Calculated properties

DFT-r2SCAN gives Ta2MoVC4 (space group C2/m) (+1% biaxial strain in the (001) plane) a cell volume per atom of 11 A^3/atom.
DFT-PBE gives ZnMn2Se4 (space group Fd-3m) (-1.2% biaxial strain in the (001) plane) a cell volume per atom of 22 A^3/atom.
As measured, Fe3Si (Fm-3m) at ambient pressure has a volume of 11.24 Å³/atom (diffraction). DFT-r2SCAN predicts that Fe3Si (space group Fm-3m) (at 20 GPa) (remark: doubtful) has a cell volume per atom of 10 A^3/atom.
DFT-PBE gives AlGa3O6 (space group R3) a cell volume per atom of 10 A^3/atom.
As measured, unstrained Te (P3121) has a volume of 33.94 Å³/atom (diffraction). PET-MAD-S 1.6 (machine-learned potential) gives trigonal Te (space group P3121) (+0.5% biaxial strain in the (0001) plane) a cell volume per atom of 37 A^3/atom.
DFT-PBEsol gives Sn5Te4 (space group I4/mmm) a cell volume per atom of 31 A^3/atom.
vdW-DF-cx gives MoRu (space group Pm-3m) (remark: doubtful) a cell volume per atom of 15 A^3/atom.
DFT (LDA) gives Hg2Zn5S6Te (space group R3m) (-1% biaxial strain in the (0001) plane) a cell volume per atom of 21 A^3/atom.
SevenNet-l3i5 (machine-learned potential) gives CdCr2Te4 (space group Fd-3m) a cell volume per atom of 29 A^3/atom.
DFT-r2SCAN predicts that In3P2As (space group I-4m2) has a cell volume per atom of 27 A^3/atom.
PET-OMAD-S (machine-learned potential) gives GeSi7 (space group Pmm2) a cell volume per atom of 20 A^3/atom.
MACE-MPA-0 (machine-learned potential) gives TaNbW2 (space group P2/m) (+2% biaxial strain in the (001) plane) a cell volume per atom of 17 A^3/atom.
PET-MAD-S 1.6 (machine-learned potential) predicts that MgZn3S4 (space group P3m1) (-1.2% uniaxial strain along [0001]) has a cell volume per atom of 20 A^3/atom.
When NiCl2 (R-3m) is measured, the volume is 20.31 Å³/atom (diffraction). rev-vdW-DF2 predicts that CdCl2-type NiCl2 (space group R-3m) has a cell volume per atom of 19 A^3/atom.
SevenNet-l3i5 (machine-learned potential) predicts that Hf2GeO6 (space group P-3m1) has a cell volume per atom of 10 A^3/atom.
When Ta (Im-3m) at ambient pressure is measured, the volume is 18.01 Å³/atom (diffraction). DFT-r2SCAN predicts that bcc Ta (at 8 GPa) has a cell volume per atom of 17 A^3/atom.